Formula; Space group; System; expt.; Theory; Remark; Volume [Å3/atom]
SrRhP; P-6m2; -; -; rMS-RPBEl; -; 21.9
AgIn₂AsSe₂; I4̄m2, #119; -; -; GGA-PBEsol; -; 27.6
anatase TiO₂; I4₁/amd, #141; +0.5% [110] uniaxial strain; unstrained TiO2 (I41/amd): volume 11.35 Å³/atom (298 K, diffraction); PET-MAD-S 1.6 (machine-learned potential); -; 11.4
SrI₂; R3̄m, #166; -; SrI2 (Pbca): volume 41.45 Å³/atom (diffraction); rVV10; -; 45.1
Sn₃S₂Se₄; P3m1, #156; +0.5% [0001] uniaxial strain; -; SevenNet-l3i5+D3(BJ) (machine-learned potential); -; 25.1
Al5As3Sb2; Imm2; -; -; TM; -; 25.0
ZrV3Co2; Fmm2; -; -; GGA-PBEsol; -; 13.5
Li₂GeF₆; P3̄1m, #162; -; Li2GeF6 (P321): volume 10.48 Å³/atom (diffraction); optB88-vdW; -; 10.0
Ba2CaPbS4; P2/m; -; -; LDA; -; 27.1
Sc2YN3; Cmcm; -; -; r²SCAN; -; 12.5
Cs₂TaOBr₅; I4mm, #107; -; -; GGA-PBEsol; -; 33.2
Ag₂CdVTe₄; I4̄2m, #121; -0.5% [001] uniaxial strain; -; N12; -; 31.0
PtZnAgSb; F4̄3m, #216; -; -; HSE06; -; 18.0
HfCu₃Se₂S₂; Cmm2, #35; -; -; r²SCAN; -; 22.1
V₄C₂SSe; P6̄m2, #187; -; -; vdW-DF2; -; 12.8
Mg₂GaBiO₆; R3, #146; -; -; PBEsol0; -; 10.6
YMn₂Ga₂; I4/mmm, #139; -; -; BEEF-vdW; not the ground state; 17.7
Mg₂CdHgSSe₃; Amm2, #38; -; -; r²SCAN; -; 26.8
Ta₃Cr₅; P4/mmm, #123; -; -; mBEEF; -; 13.4
SrRh2As2; I4/mmm; -; -; GGA-PBEsol; -; 19.3
open-framework Si (Si24); Cmcm, #63; -; Si (Fd-3m): volume 20.02 Å³/atom (298 K, diffraction); r²SCAN; -; 21.7
cubic CsTaO₃; -; -; -; r²SCAN; -; 13.9
V₅Pt; Cmmm, #65; -; -; GGA-PBEsol; -; 13.2
Zn₃HgW₂O₈; P1, #1; +2.4% [001] uniaxial strain; -; PET-MAD-S 1.6 (machine-learned potential); -; 14.2